Task: estimate the r2SCAN result for trigonal GeIO6Tl (P312, No. 149).
Answer: average volume per atom 15.6 A^3/atom

Task: estimate the r2SCAN result for rhombohedral Ba8P3Pt3 (R3, No. 146).
Answer: average volume per atom 32.8 A^3/atom

Q: What does r2SCAN give for HfZr2Ga5Bi2 (I4/mmm)?
A: The average volume per atom is 20.1 A^3/atom.

Task: estimate the r²SCAN+rVV10 result for hexagonal BaNaSb (P63/mmc, No. 194).
Answer: average volume per atom 34.5 A^3/atom

Task: estimate the r2SCAN result for DyFeNiSi2 (I-4m2).
Answer: average volume per atom 15.0 A^3/atom

Q: What does r2SCAN give for Pr2Pd3Ge5 (Ibam)?
A: The average volume per atom is 19.2 A^3/atom.

Q: What does r²SCAN+rVV10 give for monoclinic Cu2O2Pb (C2/c, No. 15)?
A: The average volume per atom is 14.6 A^3/atom.
In experiments on Cu2O2Pb (C2/c), the volume is 15.08 Å³/atom (diffraction).

Q: What does r2SCAN give for monoclinic LuPt2Si2 (C2/m, No. 12)?
A: The average volume per atom is 17.0 A^3/atom.
In experiments on LuPt2Si2 (I4/mmm), the volume is 16.67 Å³/atom (diffraction).

Q: What does r2SCAN give for tetragonal CuGa2V (P4/mmm, No. 123)?
A: The average volume per atom is 13.3 A^3/atom.

Task: estimate the r2SCAN result for Hf3Mo2C4 (P-3m1).
Answer: average volume per atom 12.4 A^3/atom

Task: estimate the r2SCAN result for orthorhombic As4Ba5Pd4 (Immm, No. 71).
Answer: average volume per atom 27.9 A^3/atom

Q: What does r2SCAN give for ThRh2Ge2 (I4/mmm)?
A: The average volume per atom is 18.1 A^3/atom.